- SSe4Zn5 [I-4m2, tetragonal]: r2SCAN+D3(BJ)-ATM volume per atom 22 Å³/atom
- zincblende CdS: LAK volume per atom 27 Å³/atom; vs measured: volume = 24.81 Å³/atom (diffraction)
- NaPSn [P63mc, hexagonal]: PET-MAD-S 1.6+D3(BJ) (machine-learned potential) volume per atom 25 Å³/atom
- OScTi [P4/nmm, tetragonal]: vdW-DF3-opt2 volume per atom 13 Å³/atom